PBE0, of the electrons alone, at long wavelengths run on perovskite samarium scandium oxide finished: refractive index = 2.042, birefringence = 0.050 [measured: SmScO3 (Pnma): refractive index = 2.07 (film, ellipsometry at 400 nm)]
HSE06, on the structure from r2SCAN+U, of the electrons alone, at long wavelengths run on Cu2NiSiO5 [C2/m] finished: refractive index = 1.904, birefringence = 0.087
HSE06, on the structure from r2SCAN+U, of the electrons alone, at long wavelengths run on FeV2O6 [C2/m] finished: refractive index = 2.253, birefringence = 0.169
HSE06, of the electrons alone, at long wavelengths run on Mo2Mg4O9 [P-3c1] finished: refractive index = 2.125, birefringence = 0.292
HSE06, on the structure from r2SCAN+U, of the electrons alone, at long wavelengths run on copper(II) gallate (CuGa2O4) [I41/amd] finished: refractive index = 2.040, birefringence = 0.031
HSE06, on the structure from r2SCAN+U, of the electrons alone, at long wavelengths run on α-manganese(II) molybdate [C2/m] finished: refractive index = 1.910, birefringence = 0.087 [measured: refractive index = 2.11 (mean index, strongly birefringent)]
r2SCAN, of the electrons alone, at long wavelengths run on GeSiS3 [P21/c] finished: refractive index = 2.298, birefringence = 0.376
r2SCAN, of the electrons alone, at long wavelengths run on cadmium telluromolybdate (CdMoTeO6) [P-421m] finished: refractive index = 2.101, birefringence = 0.239 [measured: size of the birefringence = 0.2219 (at 1546.7 nm, optically negative, ordinary less extraordinary index)]
r2SCAN, of the electrons alone, at long wavelengths run on Zr3GeO8 [I-42m] finished: refractive index = 2.187, birefringence = 0.086
LDA, of the electrons alone, at long wavelengths run on pyrochlore La2Hf2O7 [Fd-3m] finished: refractive index = 2.173, birefringence = 0.000
r2SCANh, of the electrons alone, at long wavelengths run on Nb4TiBaO13 [Cmcm] finished: refractive index = 2.243, birefringence = 0.087
r2SCANh, of the electrons alone, at long wavelengths run on ZnAlAsS [Pmn21] finished: refractive index = 2.546, birefringence = 0.045
HSE06+D3, of the electrons alone, at long wavelengths run on indium(II) selenide (InSe) [R3m] finished: refractive index = 2.706, birefringence = 0.027
r2SCAN, of the electrons alone, at long wavelengths run on MgCN2 [R-3m] finished: refractive index = 1.795, birefringence = 0.508
HSE06, of the electrons alone, at long wavelengths run on CoNi4O8 [C2/m] finished: refractive index = 2.659, birefringence = 1.013
HSE06, of the electrons alone, at long wavelengths run on WLa3O7 [Pnma] finished: refractive index = 2.198, birefringence = 0.338
HSE06, on the structure from r2SCAN, of the electrons alone, at long wavelengths run on NiMg5O6 [C2/m] finished: refractive index = 1.799, birefringence = 0.002
HSE06, of the electrons alone, at long wavelengths run on Zr3TiGe4O12 [Pm] finished: refractive index = 2.148, birefringence = 0.144
HSEsol, of the electrons alone, at long wavelengths run on HgTeO4 [P2/c] finished: refractive index = 1.965, birefringence = 0.218
HSE06, on the structure from r2SCAN+U, of the electrons alone, at long wavelengths run on CuGd3O6 [P-1] finished: refractive index = 2.177, birefringence = 0.380
HSEsol, of the electrons alone, at long wavelengths run on Ga2BiS4 [P4/nnc] finished: refractive index = 2.533, birefringence = 0.025
HSE06, on the structure from r2SCAN, of the electrons alone, at long wavelengths run on Cr8O21 [P1] finished: refractive index = 2.001, birefringence = 0.180
HSE06, of the electrons alone, at long wavelengths run on perovskite gadolinium scandium oxide finished: refractive index = 2.050, birefringence = 0.050 [measured: GdScO3 (Pnma): refractive index = 2.17 (film, ellipsometry at 400 nm)]
r2SCAN, of the electrons alone, at long wavelengths run on monoclinic zinc diarsenide finished: refractive index = 3.384, birefringence = 0.397